| compound | space group | system | experiment | method | remark | result |
|---|---|---|---|---|---|---|
| CoCu3 | R-3m | - | - | LDA | doubtful: it includes the strain energy of another functional's geometry | E_f 0.10 eV per atom |
| Ba4Mg3ZnGe4 | I-42m, tetragonal | - | - | PBEsol | - | cell volume per atom 27.1 Å³/atom |
| vanadium digermanide | I4/mmm, tetragonal | strained +1.8% in shear between [001] and [110] | - | r2SCAN | without LO-TO splitting | highest optical phonon frequency at Γ 247 cm⁻¹ |
| gallium antimonide | C2/m, monoclinic | - | GaSb (zincblende, F-43m): band gap 0.7 eV (300 K) | HSE06 | - | calculated bandgap 0.56 eV |
| magnesium cyanamide | R-3m, rhombohedral | strained +2.25% in shear between [11-20] and [1-100] | - | GW (G₀W₀@r2SCAN) | - | calculated minimum direct energy gap 6.837 eV |
| MoCdInF6 | P312, trigonal | - | - | PBEsol | - | cell volume per atom 18.0 Å³/atom |
| spinel cadmium aluminate | Fd-3m, cubic | - | - | DD-PBE0 | - | calculated minimum direct energy gap 5.633 eV |
| SrBi2ZrO6 | R3 | at 6 GPa | - | HSE12s | - | calculated bandgap 4.23 eV |